{"formula": "Al5GaPAs2Sb3", "sg": "Cm", "xc": "r²SCAN", "formation energy [eV per atom]": -0.4}
{"formula": "C3Cl3BrN2S3", "sg": "P21/m", "xc": "r²SCAN+D3(BJ)", "formation energy [eV per atom]": 0.1}
{"formula": "MnAlB", "sg": "C2/m", "xc": "HSE06", "formation energy [eV per atom]": 0.3}
{"formula": "ScIrAl", "sg": "P-62m", "xc": "PBEsol", "formation energy [eV per atom]": -0.9}
{"formula": "TlCoCrO6", "sg": "P312", "xc": "PBEsol", "formation energy [eV per atom]": -1.2}
{"formula": "MgLa2Te4", "sg": "R-3m", "xc": "r²SCAN+rVV10", "formation energy [eV per atom]": -1.5}
{"formula": "Pb3SnS4", "sg": "Pm-3m", "xc": "PBEsol", "formation energy [eV per atom]": -0.5}
{"formula": "YSc3AlN5", "sg": "Imm2", "xc": "BEEF-vdW", "formation energy [eV per atom]": -1.6}
{"formula": "NiAs-type PtSn", "sg": "P63/mmc", "xc": "AM05", "formation energy [eV per atom]": -0.5, "measured": "formation enthalpy -117.2 kJ/mol (298 K, direct calorimetry)"}
{"formula": "Hg5Se4Te", "sg": "Immm", "xc": "SCAN", "remark": "doubtful: it includes the strain energy of another functional's geometry", "formation energy [eV per atom]": 0.0}
{"formula": "V3Ag", "sg": "Pm-3m", "xc": "PET-OMAD-S (machine-learned potential)", "formation energy [eV per atom]": 0.4}
{"formula": "Fe2Pd6Au", "sg": "Fmmm", "case": "magnetic ordering: ferromagnetic", "xc": "r²SCAN", "remark": "doubtful: it includes the strain energy of another functional's geometry", "formation energy [eV per atom]": -0.1}
{"formula": "PbSiCSn", "sg": "Pmm2", "xc": "PBEsol", "formation energy [eV per atom]": 0.6}
{"formula": "Na2SrSnSe4", "sg": "I-42m", "xc": "WC", "formation energy [eV per atom]": -1.1}
{"formula": "TaNbW2", "sg": "Pmmm", "xc": "rSCAN", "remark": "doubtful: it includes the strain energy of another functional's geometry", "formation energy [eV per atom]": -0.1}
{"formula": "PbHg2ZnTe4", "sg": "P-4m2", "xc": "HSE06", "formation energy [eV per atom]": -0.3}